Volume, by material and method

bcc Tb
- calculated, r2SCAN meta-GGA: 32.46 Å³/atom
- expt.: 32.48 Å³/atom (diffraction)

(H3O)Nd(SO4)2 (P21/c)
- calculated, r2SCAN+rVV10: 10.6 Å³/atom
- expt.: 11.44 Å³/atom (293 K, diffraction)

NaFe2(HPO4)(PO4) (P-1)
- calculated, r2SCAN+U: 13.13 Å³/atom
- expt.: 12.91 Å³/atom (293 K, diffraction)

RbGdP4O12 (P21/c)
- calculated, r2SCAN meta-GGA: 13.63 Å³/atom
- expt.: 13.69 Å³/atom (298 K, diffraction)

Bi5Cu4S10 (C2/m)
- calculated, r2SCAN meta-GGA: 22.03 Å³/atom
- calculated, GGA-PBE: 22.48 Å³/atom
- calculated, GGA-PBEsol: 21.04 Å³/atom
- expt.: 22.17 Å³/atom (diffraction)

Co3S4 (Fd-3m)
- calculated, r2SCAN meta-GGA: 15.05 Å³/atom
- calculated, HSE06 hybrid DFT: 15.57 Å³/atom
- calculated, DFT-LDA: 13.42 Å³/atom
- expt.: 14.91 Å³/atom (diffraction)
- expt.: 14.84 Å³/atom (diffraction)

tetragonal CsAuCl3 (I4/mmm)
- calculated, GGA-PBE: 32.95 Å³/atom
- expt.: 30.49 Å³/atom (diffraction)

HoRh2 (Fd-3m)
- calculated, r2SCAN meta-GGA: 17.3 Å³/atom
- calculated, PBE0: 17.18 Å³/atom
- calculated, HSE06 hybrid DFT: 17.16 Å³/atom
- expt.: 17.06 Å³/atom (diffraction)

BaSm2Te4 (Pnma)
- calculated, r2SCAN+rVV10: 36.53 Å³/atom
- calculated, r2SCAN meta-GGA: 37.26 Å³/atom
- expt.: 36.07 Å³/atom (diffraction)

LiSrGaN2 (C2/m)
- calculated, r2SCAN meta-GGA: 12.96 Å³/atom
- expt.: 13.00 Å³/atom (diffraction)

Bi2Se3 (Pnma)
- calculated, GGA-PBE: 30.37 Å³/atom
- calculated, GGA-PBEsol: 27.42 Å³/atom
- calculated, DFT-LDA: 26.45 Å³/atom
- expt.: 28.11 Å³/atom (diffraction)

C20H12N4NiS8 (P-1)
- calculated, rVV10: 12.45 Å³/atom
- calculated, r2SCAN+D3(BJ): 12.44 Å³/atom
- calculated, r2SCAN+rVV10: 12.33 Å³/atom
- expt.: 13.13 Å³/atom (293 K, diffraction)

C8H8Br2N2OSTe (P-1)
- calculated, r2SCAN+rVV10: 12.58 Å³/atom
- expt.: 13.19 Å³/atom (173 K, diffraction)

KZn(CO3)F (P-6c2)
- calculated, r2SCAN+rVV10: 12.73 Å³/atom
- calculated, r2SCAN meta-GGA: 12.95 Å³/atom
- expt.: 13.02 Å³/atom (293 K, diffraction)

rutile MnF2
- calculated, PBE0: 13.24 Å³/atom
- calculated, DFT-LDA: 12.16 Å³/atom
- calculated, r2SCAN meta-GGA: 13.01 Å³/atom
- expt.: 13.11 Å³/atom (diffraction)

hexagonal close-packed Ti
- calculated, r2SCAN meta-GGA: 17.3 Å³/atom
- calculated, GGA-PBEsol: 16.69 Å³/atom
- calculated, GGA-PBE: 17.36 Å³/atom
- expt.: 17.66 Å³/atom (diffraction)